When RbF (Fm-3m) is measured, the highest zone-centre phonon is 156 cm⁻¹ (far-infrared reflection). optB86b-vdW predicts that B1 RbF (remark: without LO-TO splitting) has a highest Γ-point phonon frequency of 159 cm⁻¹.
When ErPt2 (Fd-3m) is measured, a = 7.575 Å (diffraction). r²SCAN+D4 predicts that C15 ErPt2 has a lattice parameter a of 7.580 Å.
In experiments on CuGaS2 (I-42d), the static permittivity is 7.6. PBE+D3 predicts that chalcopyrite CuGaS2 has a static dielectric constant κ of 10.9.
In experiments on FeCr2O4 (Fd-3m), the formation enthalpy is -1444.7 kJ/mol (chromite, 298 K). PBE0 predicts that FeCr2O4 (space group Fd-3m) has an enthalpy of formation of -2.20 eV per atom.
In the lab, Mn2SiO4 (Pnma) shows an ordered moment of 5 μB (orthorhombic, for Mn, 4.2 K). MS2 gives Mn2SiO4 (space group Pnma) a m_spin(Mn) of 4.17 μ_B.
rev-vdW-DF2 predicts that Cs2AgBiBr6 (space group Fm-3m) has an enthalpy of formation of -1.16 eV per atom.
optB88-vdW predicts that cubic GaMo4S8 has an enthalpy of formation of -0.88 eV per atom.
As measured, AlP (F-43m) has a refractive index of 3 (zincblende, at 500 nm). r²SCAN with independent particles and r²SCAN's gap, at 589 nm predicts that zinc-blende AlP (space group F-43m) (on the r2SCAN structure) has an index of refraction (n) of 2.98 and a n_max − n_min of 0.000.
Measurements on Mg10Si3O14(OH)4 (superhydrous phase B, Pnnm) find a bulk modulus of 132.2 GPa (300 K, Birch-Murnaghan fit, pressure derivative fixed at 5.8, in situ X-ray diffraction). r²SCAN+rVV10 predicts that Mg10Si3O14(OH)4 (space group Pnn2) has a bulk elastic modulus of 155 GPa.
r²SCAN+D3 predicts that ZrGeO4 (space group I41/a) has an enthalpy of formation of -2.84 eV per atom.
Experiment gives KMgF3 (Pm-3m) a highest zone-centre phonon of 456.7 cm⁻¹ (single crystal, infrared reflectivity at room temperature). rVV10 predicts that perovskite KMgF3 (space group Pm-3m) (remark: without LO-TO splitting) has a highest Γ-point phonon frequency of 467 cm⁻¹.
Measurements on Bi2S3 (Pnma) find a static permittivity of 100 (single crystal). B3LYP gives bismuthinite (Bi2S3) a static dielectric constant κ of 54.7.